Within r²SCAN, intermetallic TiIr2 (Cmmm, #65) is found to have a unit-cell parameter a of 3.869 angstrom, a b-axis length of 11.89 angstrom, a c lattice constant of 3.787 angstrom, a density ρ of 16.48 g cm⁻³, a mean nearest-neighbor separation of 2.674 angstrom and a shortest interatomic distance involving Ir of 2.648 angstrom.
Within HSE06+D3, carbon ditelluride (Pbcn, #60) (biaxial ε∥ = +2.4%, (001) plane) is found to have a unit-cell parameter a of 6.777 angstrom, a b-axis length of 8.791 angstrom, a c lattice constant of 8.041 angstrom, a density ρ of 3.705 g cm⁻³, a mean nearest-neighbor separation of 1.895 angstrom and a shortest bond length from Te to its first coordination sphere of 1.895 angstrom.
InGa4P2As3 (Imm2, #44) (-2% [010] uniaxial strain) was studied in HSE06, where its unit-cell parameter a equals 4.005 angstrom, its b-axis length equals 19.69 angstrom, its c lattice constant equals 5.715 angstrom, its density ρ equals 5.013 g cm⁻³, its mean nearest-neighbor separation equals 2.409 angstrom and its shortest bond length from As to its first coordination sphere equals 2.433 angstrom.
intermetallic NiCu5 (Cmmm, #65) (under 2.5 GPa) was studied in r²SCAN, where its unit-cell parameter a equals 3.561 angstrom, its b-axis length equals 10.57 angstrom, its c lattice constant equals 3.528 angstrom, its density ρ equals 9.410 g cm⁻³, its mean nearest-neighbor separation equals 2.486 angstrom and its shortest bond length from Ni to its first coordination sphere equals 2.484 angstrom.
Within HSE06, In2HfSiO7 (Cm) (-0.8% uniaxial strain along [001]) is found to have a unit-cell parameter a of 6.586 angstrom, a b-axis length of 8.883 angstrom, a c lattice constant of 5.176 angstrom, a density ρ of 6.131 g cm⁻³, a mean nearest-neighbor separation of 1.825 angstrom and a shortest bond length from In to its first coordination sphere of 2.041 angstrom.
Within r2SCAN+rVV10, NiOF3 (C2/m, #12) (-0.8% [010] uniaxial strain) is found to have a unit-cell parameter a of 11.82 angstrom, a b-axis length of 2.976 angstrom, a c lattice constant of 7.110 angstrom, a density ρ of 3.621 g cm⁻³, a mean nearest-neighbor separation of 1.722 angstrom and a shortest bond length from F to its first coordination sphere of 1.764 angstrom.
intermetallic Mg3Sc2Co2 (C2/m, #12) (-2.4% [001] uniaxial strain) was studied in r²SCAN, where its unit-cell parameter a equals 9.670 angstrom, its b-axis length equals 4.069 angstrom, its c lattice constant equals 6.546 angstrom, its density ρ equals 3.655 g cm⁻³, its mean nearest-neighbor separation equals 2.510 angstrom and its shortest bond length from Mg to its first coordination sphere equals 2.625 angstrom.
lanthanum aluminum lutetium oxide (La2AlLuO6) (Pm, #6) (+1% [001] uniaxial strain) was studied in PBEsol, where its unit-cell parameter a equals 5.833 angstrom, its b-axis length equals 3.835 angstrom, its c lattice constant equals 7.794 angstrom, its density ρ equals 5.864 g cm⁻³, its mean nearest-neighbor separation equals 2.019 angstrom and its shortest bond length from O to its first coordination sphere equals 1.769 angstrom.
cubic double perovskite Sr2CrTaO6 (ferromagnetic) was studied in r²SCAN, where its unit-cell parameter a equals 7.904 angstrom, its density ρ equals 6.782 g cm⁻³ and its mean nearest-neighbor separation equals 2.139 angstrom. When Sr2CrTaO6 (Fm-3m) is measured, a = 7.883 Å (295 K, neutron powder diffraction).
strontium lanthanum nitride (Sr5LaN4) (C2/m, #12) was studied in r²SCAN, where its unit-cell parameter a equals 16.63 angstrom, its b-axis length equals 3.797 angstrom, its c lattice constant equals 7.775 angstrom, its density ρ equals 4.358 g cm⁻³, its mean nearest-neighbor separation equals 2.563 angstrom and its β (conventional cell) equals 100.8 deg.
Within HSE06+D3, Hf2TiSe6 (C2/m) (-1% uniaxial strain along [010]) is found to have a unit-cell parameter a of 14.12 angstrom, a b-axis length of 3.639 angstrom, a c lattice constant of 8.937 angstrom, a density ρ of 6.672 g cm⁻³, a mean nearest-neighbor separation of 2.597 angstrom and a shortest bond length from Se to its first coordination sphere of 2.559 angstrom.
Within r²SCAN, Zn3N2 (Fmmm) (-3.6% uniaxial strain along [001]) is found to have a unit-cell parameter a of 4.419 angstrom, a b-axis length of 4.408 angstrom, a c lattice constant of 11.78 angstrom, a density ρ of 6.490 g cm⁻³, a mean nearest-neighbor separation of 1.905 angstrom and a shortest bond length from Zn to its first coordination sphere of 1.804 angstrom. Experiment gives unstrained Zn3N2 (cubic, Ia-3) a density of 6.22 g/cm³ (298 K).
scandium nickel chromium oxide (ScNiCr2O6) (R3, #146) (-1.2% [11-20] uniaxial strain) was studied in r²SCAN, where its unit-cell parameter a equals 5.063 angstrom, its c lattice constant equals 13.58 angstrom, its density ρ equals 5.063 g cm⁻³, its mean nearest-neighbor separation equals 1.938 angstrom, its shortest bond length from Sc to its first coordination sphere equals 2.020 angstrom and its maximum first-shell bond length around scandium equals 2.238 angstrom.
Within r²SCAN, intermetallic TaCr7 (I4/mmm, #139) (under 6 GPa) is found to have a unit-cell parameter a of 4.062 angstrom, a c lattice constant of 11.56 angstrom, a density ρ of 9.485 g cm⁻³, a mean nearest-neighbor separation of 2.474 angstrom and an average nearest-neighbor distance at the 8-coordinate Ta site of 2.530 angstrom.
Within r²SCAN, titanium zirconium carbide (TiZr2C2) (Immm, #71) (biaxial ε∥ = +1%, (001) plane) is found to have a unit-cell parameter a of 3.257 angstrom, a b-axis length of 4.755 angstrom, a c lattice constant of 9.473 angstrom, a density ρ of 5.758 g cm⁻³, a mean nearest-neighbor separation of 2.234 angstrom and a shortest bond length from Ti to its first coordination sphere of 2.225 angstrom.
Within r²SCAN, intermetallic FePt2 (I41/amd, #141) (spin-paired calculation) is found to have a unit-cell parameter a of 3.781 angstrom, a c lattice constant of 22.91 angstrom, a density ρ of 18.09 g cm⁻³ and a mean nearest-neighbor separation of 2.590 angstrom.
Within r²SCAN, Cu3ZnAl2 (Imma) is found to have a unit-cell parameter a of 4.132 angstrom, a b-axis length of 5.952 angstrom, a c lattice constant of 12.40 angstrom, a density ρ of 6.751 g cm⁻³, a mean nearest-neighbor separation of 2.539 angstrom and a shortest bond length from Zn to its first coordination sphere of 2.553 angstrom.
Within r2SCAN+rVV10, TaNbPt2Se6Te2 (P3m1, #156) is found to have a unit-cell parameter a of 3.654 angstrom, a c lattice constant of 48.75 angstrom, a density ρ of 8.209 g cm⁻³ and a mean nearest-neighbor separation of 2.588 angstrom.
Within r²SCAN, MnPd3 (P63/mmc) is found to have a unit-cell parameter a of 5.541 angstrom, a c lattice constant of 4.492 angstrom, a density ρ of 10.40 g cm⁻³ and a mean nearest-neighbor separation of 2.753 angstrom.
CGa4Br6O (R3m) (at 1 GPa) was studied in HSE06+D3, where its unit-cell parameter a equals 12.55 angstrom, its c lattice constant equals 7.408 angstrom, its density ρ equals 3.879 g cm⁻³, its mean nearest-neighbor separation equals 2.100 angstrom and its mean distance between the Br site and its first-shell neighbors equals 2.323 angstrom.
Within PBEsol, In3AlP2Sb2 (Cm, #8) is found to have a unit-cell parameter a of 15.96 angstrom, a b-axis length of 4.299 angstrom, a c lattice constant of 14.88 angstrom, a density ρ of 4.966 g cm⁻³, a mean nearest-neighbor separation of 2.555 angstrom and a β (conventional cell) of 117.5 deg.
Within r²SCAN, beta-MoB2 (R-3m) is found to have a unit-cell parameter a of 3.016 angstrom, a c lattice constant of 20.89 angstrom, a density ρ of 7.118 g cm⁻³ and a mean nearest-neighbor separation of 1.935 angstrom. In experiments on MoB2 (R-3m), a = 3.015, c = 20.971 Å and the density is 7.12 g/cm³ (rhomb).
Within PBEsol, intermetallic CuZr (Pm-3m, #221) is found to have a unit-cell parameter a of 3.225 angstrom, a density ρ of 7.663 g cm⁻³ and a mean nearest-neighbor separation of 2.793 angstrom. In experiments on it, a = 3.262 Å (experimental value quoted from Pearson's handbook). In experiments on CuZr (amorphous, metallic glass), the density is 7.33 g/cm³.
Mn2FeCo (Amm2) (+1% biaxial strain in the (001) plane) was studied in r²SCAN, where its unit-cell parameter a equals 3.881 angstrom, its b-axis length equals 2.446 angstrom, its c lattice constant equals 17.37 angstrom, its density ρ equals 9.051 g cm⁻³, its mean nearest-neighbor separation equals 2.336 angstrom and its shortest bond length from Co to its first coordination sphere equals 2.305 angstrom.
Ba2SrCaP2O (Immm, #71) was studied in HSE06, where its unit-cell parameter a equals 4.687 angstrom, its b-axis length equals 4.834 angstrom, its c lattice constant equals 16.73 angstrom, its density ρ equals 4.209 g cm⁻³ and its mean nearest-neighbor separation equals 2.744 angstrom.
strontium magnesium iron oxide (Sr3MgFe2O9) (P-3m1, #164) (biaxial ε∥ = -3%, (0001) plane) was studied in r²SCAN, where its unit-cell parameter a equals 5.254 angstrom, its c lattice constant equals 6.791 angstrom, its density ρ equals 5.552 g cm⁻³, its mean nearest-neighbor separation equals 1.989 angstrom, its shortest bond length from Fe to its first coordination sphere equals 1.778 angstrom and its maximum first-shell bond length around iron equals 1.910 angstrom.
WSSe (P-6m2, #187) (biaxial ε∥ = +0.5%, (0001) plane) was studied in r2SCAN+D3(BJ), where its unit-cell parameter a equals 3.247 angstrom, its c lattice constant equals 12.72 angstrom, its density ρ equals 8.430 g cm⁻³, its mean nearest-neighbor separation equals 2.472 angstrom, its shortest bond length from W to its first coordination sphere equals 2.423 angstrom and its maximum first-shell bond length around tungsten equals 2.521 angstrom.
Within PBEsol, intermetallic LaCoZn3 (Pm-3m, #221) (under 15 GPa) is found to have a unit-cell parameter a of 4.361 angstrom, a density ρ of 7.889 g cm⁻³ and a mean nearest-neighbor separation of 2.361 angstrom.
Within r²SCAN, PbSn2Se2Te (P3m1) is found to have a unit-cell parameter a of 4.377 angstrom and a density ρ of 6.814 g cm⁻³.
cubic Laves phase NpRu2 was studied in PBEsol, where its unit-cell parameter a equals 7.351 angstrom, its density ρ equals 14.69 g cm⁻³ and its mean nearest-neighbor separation equals 2.749 angstrom. In the lab, NpRu2 (Fd-3m) shows a = 7.446 Å (cubic Laves phase (MgCu2 type)).
Mn2FeIr2CoAl2 (P-4m2, #115) was studied in PBEsol, where its unit-cell parameter a equals 4.125 angstrom, its c lattice constant equals 5.812 angstrom, its density ρ equals 11.13 g cm⁻³ and its mean nearest-neighbor separation equals 2.519 angstrom.
vanadium titanium rhenium sulfide (V2TiReS8) (Pmm2, #25) (Pmm2 chemical order, 57% hetero-pairs) was studied in r2SCAN+D3(BJ), where its unit-cell parameter a equals 3.172 angstrom, its b-axis length equals 12.05 angstrom, its c lattice constant equals 5.522 angstrom, its density ρ equals 4.661 g cm⁻³ and its mean nearest-neighbor separation equals 2.357 angstrom.